DFT results

At the HSE06 level, C14H8Cl2N4O2 (space group C2/m) shows a theoretical minimum direct band gap of 4.63 eV and a bandgap calculated with spin–orbit coupling (SOC) of 4.62 eV.
According to HSE06, AsBr6CdCs (space group P312) has a theoretical minimum direct band gap of 4.02 eV, a bandgap calculated with spin–orbit coupling (SOC) of 3.77 eV and a theoretical smallest direct gap including spin–orbit coupling (SOC) of 3.85 eV.
According to HSE06, Rb2ZnP2Se6 (space group P-1) has a theoretical minimum direct band gap of 2.83 eV and a bandgap calculated with spin–orbit coupling (SOC) of 2.81 eV.
According to HSE06, PuMoF6 (space group C2/m) has a theoretical minimum direct band gap of 3.32 eV.
At the HSE06 level, CuRbS3Ti (space group P21/m) shows a theoretical minimum direct band gap of 1.05 eV and a bandgap calculated with spin–orbit coupling (SOC) of 0.96 eV.
At the r2SCAN+rVV10 level, Br3ClPtRb2 (space group Amm2) shows a theoretical minimum direct band gap of 1.86 eV and a bandgap calculated with spin–orbit coupling (SOC) of 1.60 eV.
According to HSE06, cubic BaCl2 (space group Fm-3m) has a theoretical minimum direct band gap of 6.94 eV and a bandgap calculated with spin–orbit coupling (SOC) of 6.92 eV.
At the HSE06 level, RbKGa2Cl8 (space group R-3) shows a theoretical minimum direct band gap of 6.15 eV and a bandgap calculated with spin–orbit coupling (SOC) of 6.12 eV.
At the HSE06 level, BiKLaNaO5 (space group P4/nmm) shows a theoretical minimum direct band gap of 2.75 eV, a bandgap calculated with spin–orbit coupling (SOC) of 2.76 eV and a theoretical smallest direct gap including spin–orbit coupling (SOC) of 2.76 eV.
At the GW (G0W0 from r2SCAN) level, GeN4SiZn2 (space group P21) shows a theoretical minimum direct band gap of 4.45 eV, a Z_VBM of 0.79, a CBM quasiparticle weight Z of 0.82, a bandgap calculated with spin–orbit coupling (SOC) of 4.45 eV and a theoretical smallest direct gap including spin–orbit coupling (SOC) of 4.45 eV.
At the HSE06 level, half-Heusler BiHfRh shows a theoretical minimum direct band gap of 0.75 eV, a bandgap calculated with spin–orbit coupling (SOC) of 0.75 eV and a theoretical smallest direct gap including spin–orbit coupling (SOC) of 0.75 eV.
At the HSE06 level, C14H12Br2O2 (space group P-1) shows a theoretical minimum direct band gap of 3.34 eV and a bandgap calculated with spin–orbit coupling (SOC) of 3.31 eV.
At the HSE06 level, C12H10O4PbS2 (space group C2/c) shows a theoretical minimum direct band gap of 2.53 eV, a bandgap calculated with spin–orbit coupling (SOC) of 2.49 eV and a theoretical smallest direct gap including spin–orbit coupling (SOC) of 2.51 eV.
According to HSE06, RbNiScCl6 (space group P312) has a theoretical minimum direct band gap of 4.92 eV.
According to GW (G0W0 from r2SCAN), WS2 (space group P-6m2) has a theoretical minimum direct band gap of 2.33 eV, a Z_VBM of 0.76, a CBM quasiparticle weight Z of 0.76, a bandgap calculated with spin–orbit coupling (SOC) of 1.84 eV and a theoretical smallest direct gap including spin–orbit coupling (SOC) of 2.06 eV. Experimentally, WS2 (P-6m2) has an optical gap of 2.0 eV (film, 1 layer, photoluminescence). Experimentally, WS2 (phase not stated) has a smallest direct gap of 2.06 eV (77 K, A exciton transition energy, exciton binding not added).
According to HSE06, BrF3Mn2 (space group P-3m1) has a theoretical minimum direct band gap of 4.38 eV.
According to r2SCAN+rVV10, CaSe2 (space group Pa-3) has a theoretical minimum direct band gap of 2.42 eV.
At the HSE06 level, CsF6PdRb (space group P3m1) shows a theoretical minimum direct band gap of 4.56 eV and a bandgap calculated with spin–orbit coupling (SOC) of 4.49 eV.
According to HSE06, CaO3Re (space group Imm2) has a theoretical minimum direct band gap of 2.32 eV, a bandgap calculated with spin–orbit coupling (SOC) of 2.26 eV and a theoretical smallest direct gap including spin–orbit coupling (SOC) of 2.26 eV.
According to HSE06, AgAuS3Te (space group P21/m) has a theoretical minimum direct band gap of 1.36 eV, a bandgap calculated with spin–orbit coupling (SOC) of 0.52 eV and a theoretical smallest direct gap including spin–orbit coupling (SOC) of 1.37 eV.
According to HSE06, Ga(IO3)3 (space group P63) has a theoretical minimum direct band gap of 4.96 eV, a bandgap calculated with spin–orbit coupling (SOC) of 4.84 eV and a theoretical smallest direct gap including spin–orbit coupling (SOC) of 4.89 eV. When Ga(IO3)3 (P63) is measured, the optical gap is 3.94 eV (at an unstated temperature, by optical measurement).
At the r2SCAN level, CsMgCl3·6H2O (space group C2/c) shows a theoretical minimum direct band gap of 5.57 eV.
According to HSE06, Ba2BiFeS5 (space group Pnma) has a theoretical minimum direct band gap of 2.25 eV and a bandgap calculated with spin–orbit coupling (SOC) of 2.10 eV. In the lab, it shows a band gap of 1.28 eV (orthorhombic Pnma, powder, UV-vis-NIR absorption).
According to HSE06, RbTlAu2I4 (space group I222) has a theoretical minimum direct band gap of 3.43 eV, a bandgap calculated with spin–orbit coupling (SOC) of 2.72 eV and a theoretical smallest direct gap including spin–orbit coupling (SOC) of 2.76 eV.
According to r2SCAN+rVV10, C16H10BrFO (space group P-1) has a theoretical minimum direct band gap of 2.38 eV.
At the GW (G0W0 from r2SCAN) level, defect chalcopyrite cadmium aluminum selenide (space group I-4) shows a theoretical minimum direct band gap of 3.71 eV, a Z_VBM of 0.78, a CBM quasiparticle weight Z of 0.81, a bandgap calculated with spin–orbit coupling (SOC) of 3.58 eV and a theoretical smallest direct gap including spin–orbit coupling (SOC) of 3.58 eV. As measured, it has an optical gap of 2.95 eV (assuming a direct transition, at room temperature, by optical transmittance and reflectance, on a single crystal) and a band gap of 3.08 eV (13 K, optical energy gap).
According to r2SCAN+rVV10, HgC4N2H4Br2 (space group C2/m) has a theoretical minimum direct band gap of 2.54 eV and a bandgap calculated with spin–orbit coupling (SOC) of 2.14 eV.
At the HSE06 level, LuO6OsSr2 (space group P21/c) shows a theoretical minimum direct band gap of 2.36 eV.
At the HSE06 level, As2RaTh (space group R-3m) shows a theoretical minimum direct band gap of 0.97 eV, a bandgap calculated with spin–orbit coupling (SOC) of 0.57 eV and a theoretical smallest direct gap including spin–orbit coupling (SOC) of 0.70 eV.
According to HSE06, K3O6OsRb2 (space group C2/m) has a theoretical minimum direct band gap of 1.48 eV.
According to HSE06, Ag2Cl4F2Os (space group C2/m) has a theoretical minimum direct band gap of 2.58 eV.
According to HSE06, AlCuLa2S5 (space group Cmc21) has a theoretical minimum direct band gap of 2.10 eV and a bandgap calculated with spin–orbit coupling (SOC) of 1.86 eV.